Simulation summary

1. FSSc (#63): r²SCAN volume 17.0 Å³ per atom
2. BaI2·2H2O (#15): an estimate of Ce³⁺'s light (PBEsol ΔSCF and a learned potential's force constants, scaled to measurement) estimated energy of Ce³⁺'s 5d-4f emission 3.77 eV
3. OPdTi3 (#63): r²SCAN elongation of the equilibrium shape 1.1, flatness of the equilibrium shape 1, share of the equilibrium shape on its main form of face 33 %, mean surface energy of the equilibrium shape 1.925 J/m², formation energy of a 5 nm particle -1.195 eV per atom, sphericity of the equilibrium shape 0.95
4. CuLuS3Sr (#63): DD-r2SCANH with spin-orbit coupling calculated band gap 2.61 eV
5. MnSb2Ti4 (#140): r²SCAN shear modulus 59 GPa, Young's modulus 143 GPa
6. Al (#194), (0001) facet: r²SCAN (remark: perhaps lowered by a distortion) surface energy 0.73 J/m² [experiment: Al (Fm-3m): mean surface energy = 1.14 J/m² (at 23-32% of melting temperature, possibly oxidized surface, void annealing)]
7. GeHf2 (#140), (211) facet: PBEsol surface energy 2.14 J/m²
8. GaO (Imm2), (110) surface: r²SCAN surface energy 1.06 J/m²